{"compound": "BaTa6O16", "space_group": "Amm2", "method": "r2SCANh", "volume [Å³ per atom]": 13.0}
{"compound": "CuAu-ordered GaAlAs2", "space_group": "P-4m2", "method": "DFT-r2SCAN", "electronic permittivity by r2SCAN": 9.73}
{"compound": "brownmillerite-type C2A", "experimental value": "density = 3.481 g/cm³ (X-ray density)", "method": "DFT-HSE06", "theoretical least direct gap [eV]": 5.34, "density [g/cm³]": 3.50, "energy above competing phases [meV/atom]": 13}
{"compound": "HfTaSe", "space_group": "#129", "method": "r2SCAN+rVV10", "volume [Å³ per atom]": 19.9}
{"compound": "YSb3S6", "space_group": "P21/m", "method": "r2SCAN+rVV10", "volume [Å³ per atom]": 24.4}
{"compound": "BeSnP2", "space_group": "I-42d", "method": "DFT-HSE06", "theoretical least direct gap [eV]": 1.73}
{"compound": "ordered Mg₀.₇₅Zn₀.₂₅Te", "space_group": "#121", "method": "DFT-HSE06", "theoretical least direct gap [eV]": 2.92, "theoretical band gap with spin-orbit coupling [eV]": 2.63, "density [g/cm³]": 4.13, "energy above competing phases [meV/atom]": 10}
{"compound": "CaMg3SiN4", "space_group": "I41/a", "method": "Slack's formula on r2SCAN's elastic constants", "lattice thermal conductivity at 300 K by Slack's formula [W/(m K)]": 5.1}
{"compound": "CaLaGa3OS6", "space_group": "P21", "method": "DD-r2SCANH with spin-orbit coupling", "excess of the least direct gap over the band gap by DD-r2SCANH [eV]": 0.00}
{"compound": "Sc₂SnTe", "space_group": "#63", "method": "DFT-r2SCAN", "net magnetic moment [μB per atom]": 0.00}
{"compound": "actinium mononitride", "space_group": "#186", "system": "temperature: 300", "method": "Boltzmann equation in PET-OMat, on a structure that the potential relaxed and DFT didn't", "share of the lattice thermal conductivity that is tunnelling between modes at 300 K by the Boltzmann equation in a learned potential [%]": 0.23, "share of the heat-carrying phonons' scattering that is by four-phonon collisions at 300 K by the Boltzmann equation in a learned potential [%]": 8.2, "free path beyond which half of the heat is carried at 300 K by the Boltzmann equation in a learned potential [nm]": 69.3, "lattice thermal conductivity along a at 300 K by the Boltzmann equation in a learned potential [W/(m K)]": 24.93, "lattice thermal conductivity along b at 300 K by the Boltzmann equation in a learned potential [W/(m K)]": 24.93, "lattice thermal conductivity along c at 300 K by the Boltzmann equation in a learned potential [W/(m K)]": 31.69}
{"compound": "BiRe₂O₆", "space_group": "#15", "method": "DFT-r2SCAN", "ratio of the second-greatest to the greatest of the three principal plasma energies": 0.99, "share of sunlight that a flat surface absorbs [%]": 64, "transmittance of daylight through a film 10 nm thick [%]": 67, "plasmonic quality −ε1/ε2 at 633 nm": 0.00, "reflectance at 633 nm [%]": 27, "contrast of the reflectance between polarisations at 633 nm [points]": 22}
{"compound": "quadruple perovskite BiCu₃Mn₄O₁₂", "method": "DFT-r2SCAN", "net magnetic moment [μB per atom]": 0.50}
{"compound": "MnCo₈", "space_group": "#139", "method": "DFT-r2SCAN", "shear modulus [GPa]": 81, "Young's modulus [GPa]": 214}
{"compound": "NdFe2Al", "space_group": "Pmma", "method": "DFT-r2SCAN", "bulk modulus [GPa]": 81}
{"compound": "BeGeN₂", "space_group": "#33", "experimental value": "BeGeN2 (Pmc21): band gap = 4.9 eV (powder, diffuse reflectance)", "method": "DFT-HSE06", "theoretical band gap [eV]": 5.03}
{"compound": "YBO₂Se", "space_group": "#36", "experimental value": "band gap = 3.45 eV (optical)", "method": "DD-r2SCANH with spin-orbit coupling", "theoretical band gap [eV]": 4.20}
{"compound": "CuCd₂GaTe₄", "space_group": "#121", "system": "(1 1 0) face", "method": "r2SCAN+rVV10", "surface energy [J/m²]": 0.42}
{"compound": "Sm₃Rh₃Al", "space_group": "#63", "method": "isotropic Eliashberg theory in r2SCAN", "superconducting temperature by isotropic Eliashberg theory in r2SCAN [K]": 0.2}
{"compound": "BiScO₄", "space_group": "#13", "method": "r2SCANh", "theoretical band gap [eV]": 2.51}
{"compound": "GdScS₃", "space_group": "#62", "method": "DFT-r2SCAN", "formation energy [eV per atom]": -2.29}
{"compound": "K₃Ca(HPO₄)(PO₄)", "space_group": "#8", "method": "HSE06+D3", "theoretical band gap [eV]": 6.98}
{"compound": "La₂CoGaO₆", "space_group": "#148", "method": "DFT-HSE06", "theoretical least direct gap [eV]": 3.71}
{"compound": "Ag2ZnSnTe4", "space_group": "I-4", "method": "Boltzmann equation in r2SCAN+rVV10", "share of the lattice thermal conductivity that is tunnelling between modes at 300 K by the Boltzmann equation in r2SCAN [%]": 5.88, "ratio of the best direction's lattice thermal conductivity to the worst's at 300 K by the Boltzmann equation in r2SCAN": 1.04, "lattice thermal conductivity in its worst direction at 300 K by the Boltzmann equation in r2SCAN [W/(m K)]": 1.41, "mean width of the phonons, as a share of their frequency, at 300 K by the Boltzmann equation in r2SCAN [%]": 4.30, "mean lattice thermal conductivity at 300 K by the Boltzmann equation in r2SCAN [W/(m K)]": 1.46}